compound & symmetry & case & functional & volume per atom [Å³ per atom] & lab value \\
\hline
α-molybdenum monoboride & - & ε_[001] = +3%, uniaxial & vdW-DF2 & 11.1 & unstrained MoB (I41/amd): volume = 10.23 Å³/atom (diffraction) \\
C3H8ClNO4 & P21/c & at 1 GPa & HSE06+D3 & 8.6 & C3H8ClNO4 (P21/c) at ambient pressure: volume = 9.71 Å³/atom (293 K, diffraction) \\